How well do first-principles methods describe Sr2Pb2CuFeO6 (Pmc21)?

Volume. In the lab it is 15.34 Å³/atom (diffraction). Calculations give 15.62 Å³/atom with r2SCAN+U.